Calculated properties

Ca2Tl8Pb (space group P4/mmm) | DFT-r2SCAN | volume: 29.9 Å³/atom
RbGdSe₂ (space group R3̄m) | r2SCAN+rVV10 | volume: 30.8 Å³/atom; vs observed: volume = 30.84 Å³/atom (153 K, diffraction)
ZnCoP2O7 (space group P21/c) | r2SCAN+U | volume: 11.0 Å³/atom; vs observed: volume = 10.92 Å³/atom (294 K, diffraction)
LaNb3O9 (space group C2) | DFT-r2SCAN | volume: 14.2 Å³/atom
SrCeAuTeSe2 (space group C2/m) | r2SCAN+rVV10 | volume: 28.9 Å³/atom
CrP₃O₉ (space group Cc) | r2SCAN+U | volume: 12.2 Å³/atom; vs observed: volume = 11.93 Å³/atom (diffraction)
SmB₃O₆ (space group C2/c) | DFT-r2SCAN | volume: 9.9 Å³/atom; vs observed: volume = 10.00 Å³/atom (diffraction)
Ba3Nb2O2(PO4)4 (space group P-1) | DFT-r2SCAN | volume: 15.2 Å³/atom
pyrochlore Sc₂Si₂O₇ | DFT-r2SCAN | volume: 9.1 Å³/atom; vs observed: Sc2Si2O7 (C2/m): volume = 11.47 Å³/atom (diffraction)
KFe₂Se₃ (space group Cmcm) | DFT-r2SCAN | volume: 26.1 Å³/atom
CsZn₄As₃ (space group P4/mmm) | DFT-r2SCAN | volume: 23.3 Å³/atom; vs observed: volume = 23.08 Å³/atom (200 K, diffraction)
CaAl2Si2-type BaCd₂As₂ (space group P3̄m1) | r2SCAN+rVV10 | volume: 27.2 Å³/atom